DFT results

When CsZnTlH4 in I4mm, no. 107 is calculated with PBEsol (remark: without LO-TO splitting), the highest-frequency Γ mode without LO–TO splitting is 1437 1/cm.
We ran r2SCAN+D3(BJ)-ATM on ScGaAl2N4 in P3m1, no. 156 (uniaxial strain ∥ [0001]: -0.5%) and found that its strain energy per atom is 0.236 meV atom⁻¹ and its uniaxial stress σ (positive in tension) is -1.302 GPa.
When Lu2AlGaW2O12 in P-3 is calculated with PET-OMAD-S (machine-learned potential), the volume per atom is 11.6 Å^3/atom.
We ran HISS on Nb5Fe in P4/mmm, no. 123 (+1.6% biaxial strain parallel to (001), zero out-of-plane strain) and found that its D(E) averaged from about 0.2 eV below to about 0.2 eV above E_F is 0.761 states/eV per atom, its DOS spin polarization near E_F is 12.53 %, its maximum atom-resolved spin moment is 2.973 μ_B, its strain energy per atom is 9.909 meV atom⁻¹ and its average in-plane stress (tensile positive) is 5.533 GPa.
When NbNi2Cu in P4/mmm (on the lattice of NbIr2Cu) is calculated with HSE06 (remark: without LO-TO splitting), the highest-frequency Γ mode without LO–TO splitting is 171 1/cm.
When ScIn2AlN4 in Cmmm, no. 65 (uniaxial strain ∥ [001]: -2%) is calculated with PET-MAD-S 1.6 (machine-learned potential), the strain energy per atom is 4.844 meV atom⁻¹ and the uniaxial stress σ (positive in tension) is -7.091 GPa.
We ran PBEsol on Ba2AlNbO6 in Fm-3m, no. 225 and found that its static ε_r is 26.4.
We ran WC on Mo3Al2Cu3 in P-4m2 and found that its volume per atom is 13.9 Å^3/atom.
When TaNb3Pt in Cmmm, no. 65 is calculated with r2SCAN, the formation energy per atom is -0.24 eV per atom.
We ran HSE06 on Nb3WO8 in Pm-3m, no. 221 and found that its calculated E_gap is 0.00 eV.
We ran PBEsol on Pt2NiCuAl2 in R3m, no. 160 (+6.75% shear deformation between [1-100] and [11-20]) (remark: without LO-TO splitting) and found that its highest-frequency Γ mode without LO–TO splitting is 331 1/cm.
We ran SevenNet-l3i5 (machine-learned potential) on CsZnScF6 in P312, no. 149 and found that its Hill shear modulus is 11.19 GPa, its Young's modulus E in the Hill approximation is 29.69 GPa, its second-order elastic constant C11 is 59.92 GPa, its second-order elastic constant C12 is 31.76 GPa, its second-order elastic constant C13 is 16.15 GPa and its second-order elastic constant C33 is 31.05 GPa.
We ran M06-SX on V6PtSi in Pm-3, no. 200 and found that its calculated E_gap is 0.00 eV.
We ran PBEsol on Ga2Al2BP5 in R3m, no. 160 (biaxial ε_∥ = +1%, (10-10) plane) and found that its strain energy per atom is 2.254 meV atom⁻¹ and its average in-plane stress (tensile positive) is 1.927 GPa.
We ran WC on InGa3N4 in Amm2, no. 38 and found that its calculated E_gap is 0.78 eV. In experiments on In0.25Ga0.75N (alloy, wurtzite, P63mc), the band gap is 2.71 eV (film, spectroscopic ellipsometry).
When Hf2TiS6 in C2/m, no. 12 is calculated with rVV10, the calculated direct gap E_g,dir is 0.410 eV.
We ran r2SCAN-L on K3YLu2Te6 in C2/m, no. 12 and found that its calculated E_gap is 1.62 eV.
We ran RS-DDH on Al3InS4Se2 in Cm and found that its calculated direct gap E_g,dir is 3.802 eV.
When CsAgAsCl6 in C2, no. 5 is calculated with HSE03 (remark: doubtful: the average over energy may be far from the value at the Fermi level itself, and can even change the other way), the D(E) averaged from about 0.2 eV below to about 0.2 eV above E_F is 0.516 states/eV per atom.
We ran r2SCAN on Sr6Cu2AuBi3 in Immm, no. 71 and found that its formation energy per atom is -0.69 eV per atom.
We ran PBEsol on InGa4P3As2 in R3m, no. 160 (under an applied pressure of 1.5 GPa) and found that its volume per atom is 21.7 Å^3/atom.
We ran PET-OMAD-S (machine-learned potential) on LaCuSn in F-43m (remark: without LO-TO splitting) and found that its highest-frequency Γ mode without LO–TO splitting is 148 1/cm.
We ran GAM on Sc4PdNi2Cu in R-3m, no. 166 (biaxial ε_∥ = -0.5%, (10-10) plane) and found that its D(E) averaged from about 0.2 eV below to about 0.2 eV above E_F is 0.750 states/eV per atom, its strain energy per atom is 0.561 meV atom⁻¹ and its average in-plane stress (tensile positive) is -0.847 GPa.
We ran HSE06 on Sr2RuInO6 in Fm-3m, no. 225 (remark: not the ground state) and found that its volume per atom is 13.1 Å^3/atom.